First-principles data

When TiTaO₄ (Pc) is calculated with hybrid DFT (HSE06), the calculated Eg^dir is 2.44 eV and the calculated Eg (with SOC) is 2.26 eV. We ran r²SCAN+U+rVV10 on KCoFe₂Br₈ (P1) and found that its calculated Eg^dir is 0.91 eV. We ran hybrid DFT (HSE06) on TlCoCrCl₆ (C2) and found that its calculated Eg^dir is 3.48 eV and its calculated Eg (with SOC) is 3.00 eV. When Gd(SO₃)F (P2₁/m) is calculated with hybrid DFT (HSE06), the calculated Eg^dir is 6.30 eV. We ran DFT (r2SCAN) on LaTmS₃ (P2₁/m) (remark: 4f levels left out) and found that its calculated Eg^dir is 1.06 eV. Experiment gives LaTmS3 (Pnma) a band gap of 1.6 eV (diffuse reflectance). We ran hybrid DFT (HSE06) on LaOSe (I4/mmm) and found that its calculated Eg^dir is 2.12 eV, its calculated Eg (with SOC) is 1.96 eV and its calculated spin-orbit-corrected direct band-gap energy is 1.96 eV. We ran hybrid DFT (HSE06) on TlPbFeF₆ (P3) and found that its calculated Eg^dir is 3.84 eV and its calculated Eg (with SOC) is 3.75 eV. We ran hybrid DFT (HSE06) on Cs₃DyY₂Se₆ (C2/m) (remark: 4f levels left out) and found that its calculated Eg^dir is 3.07 eV.